chi-Co3W, -3% uniaxial strain along [0001] | BEEF-vdW | volume 11 Å³ per atom [lab value: unstrained Co3W (P63/mmc): volume 11.69 Å³/atom (diffraction)]
rhombohedral In2Au (R-3m, rhombohedral) | DFT (PBEsol) (remark: without LO-TO splitting) | top optical phonon 132 cm⁻¹
trigonal In2AgAuCu (P3m1, trigonal) | DFT (r2SCAN) | volume 19 Å³ per atom
B2 RhAl (Pm-3m), +2% uniaxial strain along [110] | vdW-DF-cx | volume 13 Å³ per atom